DFT results

Crystal  Symmetry  Functional  Cell volume per atom [A^3/atom]  observed
BaPt3GeSi  Cmcm  r2SCAN  22.3  -
Pd6Pt2Al  P42/mnm  r2SCAN  14.8  -
C3H5ClCu2N4S  C2/c  r²SCAN+rVV10  11.8  volume = 12.43 Å³/atom (296 K, diffraction)
TlCl4  C2/m  r²SCAN+rVV10  32.2  -
CaCo(SeO4)2  R-3  r²SCAN+U  12.2  -
LaSnSb2  C2221  r²SCAN+rVV10  29.7  -
Y5Zr  Cm  r2SCAN  31.5  -
GeS  P3m1  r²SCAN+rVV10  23.7  GeS (Pnma): volume = 20.48 Å³/atom (diffraction)
Ca4Pd2AgAu  R-3m  r2SCAN  22.9  -
Sc3Ag2Al  Cmmm  r2SCAN  19.8  -
FrNiCoF6  Imma  r²SCAN+U  15.3  -
Li5FeBr8  Cmmm  r²SCAN+U  23.3  -
Sr5Al5Ge  P-6m2  r2SCAN  28.0  -
Fr2NaTlI6  Fm-3m  r²SCAN+rVV10  44.2  -
LaTeCl  Pnma  r²SCAN+rVV10  28.2  -
LaPt2Al3  P6/mmm  r2SCAN  18.6  -
RaAm(PO4)2  C2/c  r2SCAN  13.3  -
W2AlB  P63/mmc  r2SCAN  13.6  -
YNi2Al9  I41/amd  r2SCAN  15.7  -
Sc4ZnS2  Cmcm  r2SCAN  19.6  -
ScPd2Zn10  Fmmm  r2SCAN  15.2  -
Nd2Co3Ga9  Cmcm  r2SCAN  16.0  -
Ti4Pd5  P63/mcm  r2SCAN  15.5  -
η-MgZn2  P63/mmc  r2SCAN  16.0  volume = 16.23 Å³/atom (diffraction)
NaPbScF6  P-31c  r2SCAN  15.8  -
CoPdTe4  C2/m  r²SCAN+rVV10  23.6  -
TlPaTeO6  P-31c  r2SCAN  18.3  -
Zr3Ni8Zn  R3m  r2SCAN  13.2  -
K2SnBr4  P21212  r²SCAN+rVV10  34.6  -
HgCoF2  R-3m  r²SCAN+U+rVV10  17.5  -
AgBiGe2Se6  C2/c  r²SCAN+rVV10  26.6  -
Ta2Pt9Zn  P4/mmm  r2SCAN  15.4  -